formula  symmetry  system  theory  remark  highest optical phonon frequency at Γ [cm⁻¹]  expt.
MgWMn2B4  Pmmm  -  SevenNet-l3i5 (machine-learned potential)  without LO-TO splitting  787  -
δ-vanadium oxyphosphate  -  +2% strain along [001], no Poisson relaxation  r2SCAN  without LO-TO splitting  1205  -
Li2Pb2Se3  C2/m  -  optB88-vdW  without LO-TO splitting  374  -
copper(II) pyrophosphate  P21/c  -  PET-OMat-S (machine-learned potential)  without LO-TO splitting  1090  -
CClN  Pmmn  at 1.5 gigapascals  rVV10  without LO-TO splitting  2226  CClN (Pmmn) at ambient pressure: highest zone-centre phonon 2210 cm⁻¹ (polycrystal, 78 K, Raman)
Sr4GeSeCl2  P2/m  -  PBEsol  without LO-TO splitting  175  -
Sn4GaS8  F-43m  -  PET-OMat-S (machine-learned potential)  without LO-TO splitting  284  -
C4H12F4O2Se2Sn2  P-1  at 1 GPa  rVV10  without LO-TO splitting  3094  -
Sr4Sb2S  I4/mmm  -  PBEsol  without LO-TO splitting  345  -
tetragonal calcium titanium oxide  I4/mcm  +1.5% strain along [110], no Poisson relaxation  PBEsol  without LO-TO splitting  817  -
TiCuGa2  Cmcm  -  PBEsol  without LO-TO splitting  266  -
MgHgCd2Te4  R3m  -  MACE-MPA-0+D3(BJ) (machine-learned potential)  without LO-TO splitting  251  -
Ga4PBi3  R3m  -  PET-MAD-S 1.6 (machine-learned potential)  without LO-TO splitting  328  -
Sr2PtAg  R3m  -  PET-MAD-S 1.6 (machine-learned potential)  without LO-TO splitting  169  -
Pb2SnSiP4  I-4  -  HSE06  without LO-TO splitting  476  -
ordered Hf0.5Zr0.5Al2  F-43m  -  PET-OMAD-S (machine-learned potential)  without LO-TO splitting  485  -
Ni4AgGa  Cmmm  -  MACE-MPA-0 (machine-learned potential)  without LO-TO splitting  240  -
V6C3O  R3  -  PET-OMAD-S (machine-learned potential)  without LO-TO splitting  725  -
In2AlN2Sb  P3m1  -  PET-OMAD-S (machine-learned potential)  without LO-TO splitting  740  -
In3Ga2P2Sb3  C2  -  PET-MAD-S 1.6 (machine-learned potential)  without LO-TO splitting  328  -
sulphur  I4/mmm  at 2 gigapascals  optPBE-vdW  without LO-TO splitting  705  S (Fddd) at ambient pressure: highest zone-centre phonon 477 cm⁻¹ (the highest of the modes with A_g symmetry, below 20 K, by vibrational spectroscopy)
La2ScLuO6  Pm  -  MACE-MPA-0 (machine-learned potential)  without LO-TO splitting  569  -
lead nickelate  Pm-3m  -  MACE-MPA-0 (machine-learned potential)  without LO-TO splitting  521  -
Ta8V3CrIr4  Pm-3m  -  PET-OMat-S (machine-learned potential)  without LO-TO splitting  271  -
Fe10SnSi  C2/m  -  SevenNet-l3i5 (machine-learned potential)  without LO-TO splitting  288  -
AuSbSe  C2/m  -  PET-OMAD-S (machine-learned potential)  without LO-TO splitting  186  -
barium molybdate  I41/amd  -  PET-MAD-S 1.6 (machine-learned potential)  without LO-TO splitting  901  BaMoO4 (I41/a): highest zone-centre phonon 892 cm⁻¹ (spontaneous Raman)
PbPtO3  Cmcm  -  MACE-MPA-0+D3(BJ) (machine-learned potential)  without LO-TO splitting  530  -
V5ReFe4  P4/mmm  -  rVV10  without LO-TO splitting  315  -
MgSc2SnO6  P-6m2  -  SevenNet-0 (machine-learned potential)  without LO-TO splitting  694  -
Mn4Ni5  I4/mmm  -  PBEsol  not the ground state; without LO-TO splitting  301  -
MgSrCaFeO6  F-43m  -  PET-OMat-S (machine-learned potential)  without LO-TO splitting  724  -